Within r²SCAN, a neutral S monovacancy (V_S) in a sheet of TaSSe (cell size N_atoms = 36) (remark: doubtful) is found to have a work function of 5.57 eV.
the CrCoP2(010) surface in P2_1/m, #11 (6.1 Å thick film) was studied in LDA (remark: doubtful: it includes the strain energy of another functional's geometry), where its surface energy γ equals 2.57 J m⁻².
Within r²SCAN, a Pb dopant on a P site (Pb_P) (site 2 of 2) in cadmium diphosphide (CdP2) in Pna2_1, #33 (1/16 substitution) is found to have a substitution energy E_sub of 1.74 eV.
the Sc3YMg3(0001) surface in P6_3/m, #176 (7.8 Å thick film) was studied in PBEsol, where its surface energy γ equals 1.09 J m⁻².
Within PBEsol, the Mn2NbHf(110) surface in Fm-3m, #225 (6.5 Å thick film) is found to have an average distance from each atom to its closest neighbor of 2.607 Å, a geometric slab thickness excluding atomic radii of 4.635 Å and a smallest interatomic separation of 2.549 Å.
magnesium orthogermanate (Mg2GeO4) in Pbam, #55 was studied in PBEsol, where its shear modulus (VRH average) equals 92.31 GPa, its VRH Young's modulus equals 233.4 GPa, its Poisson's ratio (Hill) equals 0.265, its longitudinal sound speed in the polycrystalline material equals 7.912 km s⁻¹, its polycrystalline transverse sound velocity equals 4.478 km s⁻¹ and its θD from elastic constants equals 698.9 K. In the lab, Mg2GeO4 (Pnma) shows a transverse speed of sound of 4.22 km/s (polycrystal, 98.3% dense, 293 K, ultrasonic). In the lab, Mg2GeO4 (olivine structure, Pnma) shows a longitudinal speed of sound of 7.31 km/s (polycrystal, bulk density 4.038 g/cm3). In the lab, Mg2GeO4 (spinel, Fd-3m) shows a shear modulus of 110 GPa (single crystal, 298 K).
the NiPS(001) surface in P2_1/c, #14 (10.9 Å thick film) was studied in r²SCAN, where its work function equals 5.16 eV.
hexagonal close-packed elemental rhodium was studied in BEEF-vdW, where its near-Fermi-level density of states (DOS, window half-width ≈ 0.4 eV) equals 1.715 states/eV per atom.
Within r²SCAN, Co3Ta in I4/mmm, #139 is found to have a length of lattice vector a of 3.609 Å and a lattice parameter c of 14.39 Å.
Ga3Al2P2Sb3 in Cm was studied in r²SCAN, where its cell volume per atom equals 25.2 Å^3/atom.
CdNi4Yb in F-43m, #216 was studied in r²SCAN (remark: 4f moments left out), where its near-Fermi-level density of states (DOS, window half-width ≈ 0.4 eV) equals 0.886 states/eV per atom, its DOS spin polarization near EF equals -43.86 % and its largest atomic spin magnetic moment equals 0.392 μB.
The (100) surface of perovskite LuGaO3 in Pnma (11.0 Å film) was studied in PBEsol, where its calculated minimum direct energy gap equals 2.572 eV.
Within LDA, a neutral Mg monovacancy (V_Mg) (6-fold site) in Mg2Ba in P6_3/mmc, #194 (cell size N_atoms = 36) is found to have a near-Fermi-level density of states (DOS, window half-width ≈ 0.4 eV) of 0.887 states/eV per atom.
Ni4Mg2C in I4_1/amd, #141 was studied in r²SCAN, where its cell volume per atom equals 11.6 Å^3/atom.
Ni3CoPd4Ge4 in I-42m, #121 was studied in SevenNet-l3i5 (machine-learned potential), where its shear modulus (VRH average) equals 32.24 GPa, its VRH Young's modulus equals 90.91 GPa, its highest Γ-point phonon frequency of the simulation cell equals 295.5 cm-1, its ΔE_mix vs. P4/nmm PdNiGe and P4/nmm PdCoGe equals -11.28 meV/atom, its Poisson's ratio (Hill) equals 0.410 and its longitudinal sound speed in the polycrystalline material equals 4.723 km s⁻¹.
Within PBEsol, a (11-20) film of SrCuAs (about 8 Å thick (on the ordered crystal's own axes), with Bi for the outermost As) is found to have a work function of 3.37 eV.
Within r²SCAN, a neutral Au vacancy in Y2AuCuSi2 in P-6m2 (24-atom cell, from the pure elements) is found to have an energy of formation of 1.87 eV.
Within r²SCAN, the SnAu2Sb(11-20) surface in R3m, #160 (8.3 Å thick film) is found to have a surface energy γ of 0.43 J m⁻².
A neutral Nb vacancy (site 4 of 6) in Nb8AsP7 in Amm2 (32-atom cell, from the pure elements) was studied in MACE-MPA-0 (machine-learned potential), where its energy of formation equals 2.82 eV.
Within r²SCAN, Zn substituting for Ge in L12 Ni3Ge in Pm-3m (1 in 8) is found to have a near-Fermi-level density of states (DOS, window half-width ≈ 0.4 eV) of 0.771 states/eV per atom.
BGe5N8 in Cc, #9 (intermediate defect pair) was studied in r²SCAN, where its d_min(B–B) equals 3.731 Å.
Within HSE06, the (10-10) face of tristrontium diphosphide (Sr3P2) in P-3m1, #164 (8.8 Å thick film) is found to have a calculated energy gap of 0.31 eV.
Within HSE03, the (100) surface of Hf2Ga2Al in Fdd2 (4.7 Å film) is found to have a work function of 4.10 eV.
Within PBEsol, a neutral Ir-on-Sc antisite defect (Ir_Sc) in BiIrSc2O8 in Cmmm, #65 (vs. pure elements, 24 atoms/cell) (remark: not the ground state; doubtful) is found to have an energy of formation of 6.92 eV.